Computed values

Task: estimate the DFT (r2SCAN) result for SrNbVO6 (space group Pna21).
Answer: ΔEf -2.95 eV per atom

Q: What does r2SCAN+rVV10 give for magnesium metavanadate (space group No. 64)?
A: The ΔEf is -2.69 eV per atom.
As measured, MgV2O6 (C2/m) has a formation enthalpy of -2208.3 kJ/mol (298 K).

Q: What does r2SCAN+U+rVV10 give for FeNbO2F4 (space group Pc)?
A: The ΔEf is -2.82 eV per atom.

Q: What does DFT (r2SCAN) give for Ti2Mo3Al5 (space group C2/m)?
A: The ΔEf is -0.34 eV per atom.

Q: What does r2SCAN+rVV10 give for CrSiTeO7 (space group P21/c)?
A: The ΔEf is -1.93 eV per atom.

Q: What does DFT (r2SCAN) give for BaY2WTe6 (space group No. 6)?
A: The ΔEf is -1.25 eV per atom.

Task: estimate the DFT (r2SCAN) result for CaMnTiN3 (space group No. 59).
Answer: ΔEf -1.29 eV per atom

Task: estimate the r2SCAN+U result for Ni3Mo7O20 (space group No. 65).
Answer: ΔEf -1.85 eV per atom

Q: What does DFT (r2SCAN) give for Li2AgSiO4 (space group No. 84)?
A: The ΔEf is -2.02 eV per atom.

Task: estimate the DFT (r2SCAN) result for α-thorium silicate.
Answer: ΔEf -3.63 eV per atom
Measurements on it find a formation enthalpy of -3.703 eV/atom (powder, 298 K, oxide melt solution calorimetry).

Q: What does r2SCAN+U give for LaNiInRuO6 (space group P-1)?
A: The ΔEf is -2.06 eV per atom.

Task: estimate the DFT (r2SCAN) result for CsRuO4(O2)Cl (space group No. 2).
Answer: ΔEf -0.87 eV per atom

Q: What does r2SCAN+rVV10 give for Mg4HfN4 (space group No. 58)?
A: The ΔEf is -1.23 eV per atom.

Q: What does DFT (r2SCAN) give for ZrB6 (space group R-3m) (no spin)?
A: The ΔEf is -0.36 eV per atom.

Q: What does r2SCAN+rVV10 give for La2PdAg2Bi4 (space group No. 99)?
A: The ΔEf is -0.61 eV per atom.

Q: What does r2SCAN+U give for TiRu3O6 (space group No. 2)?
A: The ΔEf is -1.68 eV per atom.